r2SCAN+rVV10 run on MgVO3 [Cmcm] finished: maximum local spin moment = 1.019 μ_B
PBE run on VWO5 [Pmma] finished: maximum local spin moment = 0.843 μ_B
PBEsol run on Sr4RuIrO8 [C2/m] (remark: doubtful) finished: maximum local spin moment = 0.662 μ_B
optB86b-vdW run on Ru4CoNiAl6 [Cmmm] finished: maximum local spin moment = 0.356 μ_B
rVV10 run on FeBr3 [R-3], +2.4% biaxial strain in the (0001) plane finished: maximum local spin moment = 3.602 μ_B, E_strained − E_unstrained = 4.835 meV atom⁻¹, average in-plane normal stress (+ tensile, − compressive) = 1.158 GPa [observed: unstrained FeBr3 (R-3): ordered moment 4.9 μB (single crystal, for Fe, 4.8 K, single-crystal neutron diffraction)]
rev-vdW-DF2 run on CrPS4 [C2/m], alternating spin-up and spin-down (110) planes finished: maximum local spin moment = 2.671 μ_B, ΔE vs. ferromagnetic start = 6.82 meV per Cr atom [observed: CrPS4 (C2/m): ordered moment 2.8 μB (for Cr, 3 K, neutron powder diffraction)]
r2SCAN run on YCr4Ni3O12 [Im-3] finished: maximum local spin moment = 2.700 μ_B
PBE+U run on Cs2RbCoF6 [P-1] finished: maximum local spin moment = 3.270 μ_B